First-principles data

Calculations on MnP-type PdSi (Pnma) with PBE (remark: doubtful: it includes the strain energy of another functional's geometry) yield a formation energy of -0.53 eV/atom. Experiment gives it a formation enthalpy of -57.8 kJ/mol, or -0.3 eV/atom.
With r2SCAN, we obtain for orthorhombic LaScAl2O6 (Imm2) a mean atomic volume of 10.3 A^3/atom.
With PBEsol, we obtain for Ag3Zn3Ga2 (Amm2) an electronic DOS in a window of about ±0.4 eV centered on the Fermi energy of 0.266 states/eV per atom.
With optB88-vdW, we obtain for Ta_Nb (next to 4 S and 2 Se) in orthorhombic NbWSSe3 (Pmm2) (substituted fraction x = 1/4) (remark: doubtful: the cells may differ in a second way, such as a distortion that only some of them made, so their differences needn't come from the stated change) an electronic DOS in a window of about ±0.4 eV centered on the Fermi energy of 0.405 states/eV per atom.
Calculations on As_O (site 2 of 2) in hexagonal SiO2 (P6322) (substituted fraction x = 1/24) with revPBE yield a calculated max. energy gap near E_F of 2.204 eV and a calculated E_LUMO − E_HOMO of 0.000 eV. Measurements on undoped SiO2 (amorphous, fused silica) find a band gap of 9.0 eV (298 K).
Calculations on the (110) face of zinc-blende ZnSe (t_film = 10.0 Å) with PBE yield an E_vac − E_CBM of 3.78 eV. In the lab, the (110) surface of ZnSe (F-43m) shows an electron affinity of 4.12 eV ((110) face, photoemission ionisation energy minus band gap).
With LDA, we obtain for the (001) face of rock-salt MgSe (Fm-3m) (t_film = 13.6 Å) a calculated bandgap energy of 1.72 eV. In experiments on bulk MgSe (zinc blende, F-43m), the band gap is 4.05 eV (300 K).
With PET-OMat-S (machine-learned potential), we obtain for hexagonal ordered Si0.5Sn0.5 (P-6m2) a Γ-point frequency of the computational cell's topmost phonon branch of 418.3 1/cm.
With B3LYP, we obtain for V_Ge^0 (site 1 of 3) in monoclinic ordered Ge1.5Si1.5N4 (Pm) (supercell size: 28 atoms) a calculated max. energy gap near E_F of 2.656 eV, a calculated E_LUMO − E_HOMO of 0.000 eV, a total spin moment per cell of 4 μ_B and a maximum local spin moment of 0.734 μ_B.
With r2SCAN, we obtain for the (001) face of monoclinic NiAl5 (P2/m) (t_film = 6.6 Å) a WF of 4.13 eV.
With r2SCAN, we obtain for TaWN2 (Pmn21) an electronic DOS in a window of about ±0.2 eV centered on the Fermi energy of 0.470 states/eV per atom.
With PBEsol, we obtain for hexagonal CuGa2SiN4 (P-6m2) a lattice parameter a of 3.190 angstrom, a c of 9.340 angstrom, a D_calc of 5.791 g/cc, a mean nearest-neighbor separation of 1.890 angstrom and a min. internuclear distance of 1.842 angstrom.
Calculations on As substituting for O (site 1 of 2) in Li2TaNbO6 (R3) (1 in 24) with PBE yield a ΔE_sub of 6.33 eV.
With PBE, we obtain for the (100) face of monoclinic TaReSi4 (C2/m) (t_film = 4.0 Å) a mean nearest-neighbor separation of 2.567 angstrom, a z_max − z_min of the slab's atomic positions of 2.541 angstrom and a min. internuclear distance of 2.539 angstrom.
With PBEsol, we obtain for a (100) thin film of Fe2Co4Ni (~10 Å thick, indexed on the ordered crystal's axes, outermost Co replaced by Pt) a magnetization M of 1.62 Bohr magnetons per atom.
With LDA, we obtain for the (11-20) face of trigonal CdHg2Te3 (P3m1) (t_film = 9.2 Å) (remark: doubtful: it includes the strain energy of another functional's geometry) a γ_surf of 0.34 J m⁻².
Calculations on a two-dimensional crystal of Ga3Te2Se with r2SCAN yield an E_vac − E_CBM of 3.39 eV.
Calculations on tetragonal YOCl (P4/nmm) with HSE06@PBE yield a calculated bandgap energy of 6.44 eV.
Calculations on a neutral N interstitial in Mg2SnSiN4 (I-4) (32-atom cell) with HSE06@PBE yield a calculated max. energy gap near E_F of 2.174 eV, a calculated E_LUMO − E_HOMO of 2.174 eV, a total spin moment per cell of 1 μ_B and a maximum local spin moment of 0.203 μ_B.
Calculations on a two-dimensional crystal of monoclinic In6Se3Te2S (Cm) (layer number N = 1) with HSE06@PBE yield a calculated minimum direct band gap of 2.318 eV.
With PBEsol, we obtain for Pt_Ir in fcc Ir (Fm-3m) (substituted fraction x = 1/27) an electronic DOS in a window of about ±0.4 eV centered on the Fermi energy of 0.903 states/eV per atom.
With PBEsol, we obtain for ScInGa2O6 (R3) a C13 of 130.2 GPa, a C33 of 276.0 GPa and a C44 of 74.26 GPa.
Calculations on the (110) face of zinc-blende GaAs (F-43m) (t_film = 12.1 Å) with PBEsol+D3(BJ) (remark: doubtful: it includes the strain energy of another functional's geometry) yield a γ_surf of 1.01 J m⁻². Experimentally, the (110) surface of GaAs (F-43m) has a surface energy of 0.86 J/m² (zinc-blende, (110) face).
With r2SCAN, we obtain for the (100) surface of CaRuO3 (Pnma) (11.1 Å film) an electronic DOS in a window of about ±0.2 eV centered on the Fermi energy of 0.213 states/eV per atom, a DOS spin polarization near E_F of -99.35 % and a maximum local spin moment of 1.089 μ_B.